DFT results

B₂Cl₈CsLi (R3̄) by HSE06 -> calculated band gap 7.7 eV
perovskite IrO₃Sr by HSE06 -> calculated band gap 0.6 eV [expt.: band gap = 0 eV (a metal, no gap)]
Hg2ZrS2 (P-3m1) by HSE06 -> calculated band gap 0.3 eV
AlPt₄Si₃Zr₂ (P4̄m2) by r2SCAN -> calculated band gap 0.0 eV
KRb₂S₄Sb (I4̄2m) by HSE06 -> calculated band gap 3.4 eV
AlF₆Y (Fm3̄m) by HSE06 -> calculated band gap 9.6 eV
Cu₂NiS₈Sn₃ (R3̄m) by HSE06 -> calculated band gap 1.3 eV
Pd₅SrTe₂ (Immm) by r2SCAN -> calculated band gap 0.0 eV
Ba₂CuPt (P2₁/m) by r2SCAN -> calculated band gap 0.0 eV
Tl2YGaCl6 (R-3) by HSE06 -> calculated band gap 3.7 eV
C9H15NO7 (P21) by HSE06 -> calculated band gap 4.7 eV
Ag2CdIBr3 (P1) by HSE06 -> calculated band gap 2.9 eV
CaClHO (P6₃mc) by HSE06 -> calculated band gap 6.9 eV
CaFrPS₄ (P2₁/m) by HSE06 -> calculated band gap 3.7 eV
BHSe (C2/m) by HSE06 -> calculated band gap 3.3 eV
PuRb₂S₆Tm₂ (C2/m) by HSE06 (remark: 4f levels left out) -> calculated band gap 2.1 eV